DFT results

compound  space group  system  measured  theory  remark  result
Ga2AlInAsBi3  Cm  -  -  PBEsol  -  ⟨d⟩ from the Bi site to its 4 NNs 2.767 Å
Ag3Cu2In  #187  -  -  PBE  doubtful  density of states within about 0.2 eV of the Fermi energy 0.251 states/eV per atom
Mg6Zn2AlN  #123  -  -  PBE  -  formation energy per atom 0.20 eV atom⁻¹
TaAlN  #129  -  -  PBE  -  density of states within about 0.2 eV of the Fermi energy 0.380 states/eV per atom
LiGaVS4  #74  -  -  SevenNet-l3i5 (machine-learned potential)  -  lowest zone-centre optic mode frequency (negative when imaginary) -129.5 1/cm
Pb4Se3S  #221  -  -  PBEsol  without LO-TO splitting  top zone-centre optical mode 101 1/cm
TaTiWMo  #59  uniaxially strained by +1.5% along [100]  -  PBEsol  -  calculated E_gap 0.00 eV
TiTaSi4  F222  at 8 GPa  -  WC  -  density of states within about 0.2 eV of the Fermi energy 0.249 states/eV per atom
Mo2Se3Te  P3m1  +0.5% biaxial strain in the (0001) plane  -  LDA  -  orientationally averaged effective hole mass (harmonic average) 0.967 mₑ
SnTiTe4  P-3m1  -  -  rev-vdW-DF2  -  ρ_calc 6.341 g/cm^3; mean NN distance 2.878 Å; cell parameter a 3.974 Å; c-axis lattice parameter 12.96 Å; ⟨d⟩ from the Sn site to its 6 NNs 2.946 Å
Mg3Zn2O5  #166  -  -  PBEsol  -  calculated E_gap 2.81 eV
cubic disilver oxide  -  -  -  PBE  -  C11 70.23 GPa; C12 66.93 GPa; C44 -0.74 GPa
SiAl2  P-3m1  on the lattice of GaAl2  -  PBEsol  -  mean NN distance 2.826 Å; ⟨d⟩ from the Si site to its 12 NNs 2.837 Å
lithium hexafluorostannate (Li2SnF6)  #162  -  -  PBE  -  formation energy per atom -2.73 eV atom⁻¹
β′-AgZn  #221  -  volume 15.72 Å³/atom (diffraction)  PET-OMAD-S (machine-learned potential)  -  V/N 15.1 Å³/atom
lead zirconate titanate 50/50 (Pb2ZrTiO6)  #44  -  -  MACE-MPA-0 (machine-learned potential)  without LO-TO splitting  top zone-centre optical mode 759 1/cm
TiMo3Se4Te4  #6  biaxially strained by +2.4% in the (001) plane  -  rev-vdW-DF2  -  cell parameter a 6.330 Å; cell length b 3.519 Å; c-axis lattice parameter 13.06 Å; ρ_calc 6.719 g/cm^3; mean NN distance 2.625 Å; shortest center-to-vertex distance in the Ti coordination polyhedron 2.533 Å
La2TiGaO6  #123  -  -  PBE  doubtful  spin polarization near the Fermi level 64.72 %
Ga2AlN3  #156  at 6 GPa  Ga2AlN3 (alloy, P63mc): band gap 4.09 eV (film, photoluminescence peak)  HSE06@PBE  -  calculated minimum direct energy gap 3.681 eV
LaPd2  #191  biaxially strained by -2% in the (0001) plane  -  PBE  -  density of states within about 0.2 eV of the Fermi energy 0.645 states/eV per atom; mean Fermi velocity ⟨vF⟩ 4.128 10⁵ m/s; average of the two in-plane principal stresses (tension taken as positive) -4.225 GPa
bismuth(III) chloride (BiCl3)  -  2D sheet  -  PBEsol  -  ionization potential (IP) 7.70 eV
Mn4N  Pm-3m  -  formation enthalpy -30 kcal/mol (ε)  PBE+D2  doubtful  formation energy per atom -0.22 eV atom⁻¹
SnCuO2  -  2D sheet  -  PBEsol  doubtful  work function Φ 5.36 eV
rock-salt strontium monoselenide  -  biaxially strained by +3% in the (001) plane  unstrained SrSe (NaCl structure, Fm-3m): band gap 3.81 eV (2 K, indirect, X-Gamma)  PBE0  -  calculated E_gap 4.24 eV